Simulation summary

Crystal	Space group	System	Theory	Remark	Calculated band gap [eV]	observed
In3NAsSb	Cm	ordering with Cm symmetry, 33% of pairs unlike	HSEsol	-	0.00	-
WSi4C5	P3m1	-	AM05	-	0.00	-
Hf4ZrRh	P4/mmm	-	PBEsol+DMFT	-	0.00	-
alpha-GaAgO2	R-3m	-	DSH	-	2.49	band gap 2.5 eV (3-layer polytype, powder, diffuse reflectance)
K2TeBr6	I4/m	-	DD-RSH-CAM	-	3.79	K2TeBr6 (P21/c): optical gap 2.17 eV (optical)
Ba2BiTaO6	R-3	-2.4% uniaxial strain along [11-20]	GW (G0W0@PBE)	doubtful: the cells may differ in a second way, such as a distortion that only some of them made, so their differences needn't come from the stated change	3.27	Ba2BiTaO6 (R-3): band gap 3.2 eV (film, 40 nm, optical absorption)
Pt3CuGe6	R-3m	+2% uniaxial strain along [0001]	TPSS	-	0.00	-
IrCuMo4WTa	Pmm2	(010) in-plane biaxial strain of +3%	HSE06 hybrid DFT	-	0.00	-
AgYS2	C2/m	-	DD-RSH-CAM	-	3.41	-
γ′-AlNi3	-	-1.6% strain applied along the [111] axis	HSE06 hybrid DFT	-	0.00	unstrained AlNi3 (Cu3Au type, Pm-3m): band gap 0 eV (a metal, no gap)
Ti2ZrHfSe2Te6	Pm	-	rev-vdW-DF2	-	0.00	-
Mg4S2I3Br	Cm	in the Mg4Se2I3Br lattice	GW (G0W0@r2SCAN)	-	4.48	-
C4H9PO4Te	Pc	-	DD-r2SCANH	-	5.82	-
RbIF6	R-3m	-	DFT (PBEsol)	-	4.02	-
InSb5Te9	P3m1	-	HSE06+D3(BJ)	-	0.26	-
SnSrO3	Imma	(100) in-plane biaxial strain of -2%	HSE06 hybrid DFT	-	3.81	unstrained SnSrO3 (perovskite, Pnma): optical gap 4.06 eV
Ni2WTiSi2	P21/m	under 7.5 GPa	r2SCAN meta-GGA	-	0.00	-
C3HClS3	P21/c	-	TASK	-	2.80	-
W4Nb2TaNi	C2/m	-	HSE06 hybrid DFT	-	0.00	-
n-butane (C4H10)	-	under 4 GPa	HSE06+D3	-	9.11	-
Li2MgI4	P2/m	-	HSE12	-	3.65	-
Li2RbCsSSe	Amm2	-	BLYP+D3	-	1.93	-
C6H8B2O4	P-1	-	mTASK	-	4.40	-
GaRuPdHf	F-43m	in the HfPdNiGa lattice	WC	-	0.00	-